Within HSE06, AlRh2W (space group P4/mmm, No. 123) (ε_biax = -1% in the (100) plane) is found to have a calculated VBM–CBM gap of 0.00 eV.

Within HISS, Al2C3Ti5 MAX phase is found to have a calculated VBM–CBM gap of 0.00 eV.

InAl3P4 (space group Amm2) was studied in GW (G₀W₀@HSE06), where its calculated VBM–CBM gap equals 2.35 eV.

AlC2Cr2Ti (space group P63/mmc, No. 194) (10 GPa) was studied in PBEsol, where its calculated VBM–CBM gap equals 0.00 eV.

Within HSE06+D3(BJ), C16H10HgN4O2 (space group P-1, No. 2) (remark: doubtful: the cell isn't fully relaxed) is found to have a calculated VBM–CBM gap of 2.88 eV.

Within HSEsol, Al2Cu4NiTi (space group Pmmm, No. 47) (ε_biax = +2% in the (010) plane) is found to have a calculated VBM–CBM gap of 0.00 eV.

Within r2SCAN, Al3NiY (space group Pnma, No. 62) (+1.5% strain along [010], no Poisson relaxation) is found to have a calculated VBM–CBM gap of 0.00 eV.

Within M06-SX, GeS2Sr (space group P4/mmm, No. 123) is found to have a calculated VBM–CBM gap of 1.54 eV.

Pd6SbTe2 (space group I4mm) (at 10 GPa) was studied in HISS, where its calculated VBM–CBM gap equals 0.00 eV.

AgBCdHgSe4 (space group I-4, No. 82) (ε_[100] = +3%, uniaxial) was studied in PBEsol, where its calculated VBM–CBM gap equals 0.00 eV.

CdO8Sc4Sr (space group P-31m, No. 162) was studied in DSH, where its calculated VBM–CBM gap equals 2.90 eV.

Al4NP2Sb (space group Pmm2) was studied in HSE06, where its calculated VBM–CBM gap equals 0.00 eV.

Within HSE06, Ni6Pd2SbSn3 (space group Pmm2, No. 25) (ε_[001] = +0.5%, uniaxial) is found to have a calculated VBM–CBM gap of 0.00 eV.

Within BEEF-vdW, Al2AsB2Sb3 (space group Fmm2, No. 42) is found to have a calculated VBM–CBM gap of 0.00 eV.

Within TM, YCo (space group Cmcm) (on the lattice of YAl) is found to have a calculated VBM–CBM gap of 0.00 eV.

Within SCAN0, Ag2S2SnTe (space group Cmc21, No. 36) (ε_[100] = +1.5%, uniaxial) is found to have a calculated VBM–CBM gap of 1.98 eV.

Cu3AuS2 (space group R32) was studied in HSE06, where its calculated VBM–CBM gap equals 1.74 eV.

Cr2GaN (space group R3m, No. 160) (antiferromagnetic order between adjacent (11-20) planes) was studied in PBEsol+SOC, where its calculated VBM–CBM gap equals 0.00 eV.

Bi2Se3 (space group P31c, No. 159) (ε_biax = +1% in the (10-10) plane) was studied in HSE06, where its calculated VBM–CBM gap equals 1.39 eV. In experiments on unstrained Bi2Se3 (quintuple-layer structure, R-3m), the band gap is 0.3 eV (ARPES).

FeHf2N (space group R-3m, No. 166) was studied in LDA, where its calculated VBM–CBM gap equals 0.00 eV.

Within rVV10, C7H5Br2NO2 (space group P-1) (+1.5% uniaxial strain along [001]) is found to have a calculated VBM–CBM gap of 2.58 eV.

C9H7N3OTe (space group P-1, No. 2) was studied in PBEsol+D3, where its calculated VBM–CBM gap equals 1.69 eV.

Within DD-RSH-CAM, B2F2O3Sn (space group P31m, No. 157) is found to have a calculated VBM–CBM gap of 7.08 eV. Experiment gives it a band gap of 5.1 eV (powder, UV-vis reflectance).

Within HSEsol, HfTaW2 (space group Fm-3m, No. 225) (at the lattice parameters of TaNbW2) is found to have a calculated VBM–CBM gap of 0.00 eV.

Within r²SCAN+SOC, Hf2ZnAl (space group Amm2) is found to have a calculated VBM–CBM gap of 0.00 eV.

Cu2HgSSe3Sn (space group Cm, No. 8) (-1.5% strain along [001], no Poisson relaxation) was studied in HSE06, where its calculated VBM–CBM gap equals 0.48 eV.

CdPbSe3Sn (space group I4mm, No. 107) (at the lattice parameters of PbSnZnSe3) was studied in HSEsol, where its calculated VBM–CBM gap equals 0.00 eV.

In2Lu6O (space group Fm-3m, No. 225) (ε_biax = +1% in the (001) plane) was studied in PBEsol, where its calculated VBM–CBM gap equals 0.00 eV.

Within rVV10, CO2 (space group P42/mnm, No. 136) (1.5 GPa) is found to have a calculated VBM–CBM gap of 6.27 eV.

Within r2SCAN, F6GaSb (space group R-3, No. 148) is found to have a calculated VBM–CBM gap of 4.32 eV.

ordered Sn0.5Ge0.5O2 (space group I-4m2, No. 119) was studied in HSE06, where its calculated VBM–CBM gap equals 3.30 eV.

Within HSE06, Mg2MnTeO6 (space group P1) (spins up-up-down) is found to have a calculated VBM–CBM gap of 2.36 eV.